PBEsol run on δ-Al3Ni2 in P-3m1 finished: ρλ along the c-axis = 18.82 10⁻¹⁶ Ω m²
PBEsol run on Na4I3Cl in Pm-3m (remark: doubtful) finished: highest Γ-point phonon frequency of the simulation cell = 155.3 1/cm
PBEsol run on tetragonal MgPbS2 in P4/mmm finished: crystal density = 5.523 g/cc, mean nearest-neighbour distance = 2.807 angstrom, average distance between Pb and its 6 nearest neighbours = 2.811 angstrom, average distance between Mg and its 6 nearest neighbours = 2.811 angstrom
PET-OMat-S (machine-learned potential) run on cubic CdCo2Ge in Fm-3m (remark: without LO-TO splitting) finished: highest phonon wavenumber at q = 0 (without LO–TO splitting) = 216 1/cm
LDA run on alpha-quartz beryllium fluoride finished: effective mass of electrons = 0.61 mₑ
r2SCAN+rVV10 run on tetragonal SrWSe4 in I4_1/a finished: effective mass of electrons = 0.83 mₑ
PBEsol run on B2 cobalt aluminide in Pm-3m, at 6 GPa finished: elastic stiffness c44 = 168.3 GPa, νH = 0.252, speed of sound (longitudinal, polycrystalline) = 7.764 km s⁻¹, speed of sound (shear waves, polycrystal) = 4.470 km s⁻¹, Debye temperature derived from elastic moduli = 666.2 K; vs lab value: CoAl (Pm-3m) at ambient pressure: Debye temperature 630 K (calorimetric, adiabatic low-temperature calorimetry)
PBEsol run on rock-salt MgSe in Fm-3m finished: mean atomic volume = 20 Å3/atom
HSE06@PBE run on antifluorite potassium selenide in Fm-3m finished: calculated Eg^dir = 3.160 eV
r2SCAN run on hexagonal WC in P-6m2 finished: phonon contribution to the basal-plane electrical resistivity at room temperature = 12.95 μΩ-cm, c-axis ρe-ph at room temperature = 12.60 μΩ-cm, dimensionless electron–phonon coupling λel-ph = 0.159, electronic mean free path ℓ at room temperature = 25.15 nm; vs lab value: resistivity 19.2 μΩ cm (WC type), resistivity 19.2 μΩ cm (printed as conductivity)
PET-OMAD-S (machine-learned potential) run on monoclinic indium sulphide in Cc finished: bulk modulus B0 = 21 GPa; vs lab value: In2S3 (I41/amd): bulk modulus 63 GPa (powder, high-pressure X-ray diffraction)
r2SCAN run on AgCuSb2 in P-3m1 finished: bulk modulus B0 = 78 GPa
MACE-MPA-0 (machine-learned potential) run on hcp zinc in P6_3/mmc, ε_[11-20] = +1.2%, uniaxial finished: mean atomic volume = 15 Å3/atom; vs lab value: unstrained Zn (P63/mmc): volume 15.21 Å³/atom (diffraction)
PBEsol run on tetragonal Sc2BSi2 in I4/mmm finished: ΔHf = -0.1 eV atom⁻¹
WC run on orthorhombic HInO2 in Pmn2_1 finished: mean atomic volume = 10 Å3/atom; vs lab value: volume 9.80 Å³/atom (diffraction)
LDA run on rock-salt lead(II) telluride in Fm-3m finished: bulk modulus B0 = 49 GPa; vs lab value: bulk modulus 41.1 GPa (NaCl type, single crystal, 298 K, ultrasonic)